Computed values

Task: estimate the PET-OMat-S (machine-learned potential) result for cubic NiMoSi [F-43m, #216].
Answer: lowest Γ-point phonon frequency excluding acoustic modes (imaginary reported as negative) 222.4 cm-1

Task: estimate the DFT (LDA) result for sphalerite (ZnS).
Answer: mean atomic volume 18.9 A^3/atom
Measurements on it find a volume of 19.78 Å³/atom (diffraction).

Task: estimate the rev-vdW-DF2 result for hexagonal ordered W0.5Mo0.5Se2 [P-6m2, #187].
Answer: mean atomic volume 20.6 A^3/atom

Q: What does DFT-r2SCAN give for tetragonal ordered Cd0.5Zn0.5O [P-4m2, #115]?
A: The calculated direct gap E_g,dir is 0.320 eV.

Task: estimate the DFT-PBE result for tetragonal Bi2LaO4Cl [P4/mmm, #123].
Answer: mass density 7.405 g cm⁻³, average nearest-neighbor distance 2.450 Å, a 3.988 Å, cell length c 9.252 Å and La-site bond length averaged over the 8 nearest neighbours 2.505 Å
In experiments on Bi2LaO4Cl (P4/mmm), a = 3.955, c = 9.127 Å (X-ray and neutron powder diffraction).

Q: What does DFT-r2SCAN give for orthorhombic ordered RbTa0.5Nb0.5O3 [Pmm2, #25]?
A: The mean atomic volume is 13.5 A^3/atom.

Q: What does MACE-MPA-0 (machine-learned potential) give for tetragonal ordered Hf0.25Zr0.5Ti0.25O2 [P-4m2, #115] (at 8 GPa)?
A: The mean atomic volume is 10.8 A^3/atom.

Q: What does RPBE give for Sr3Zr3Sn2C2 [P-4m2]?
A: The heat of formation is -0.22 eV atom⁻¹.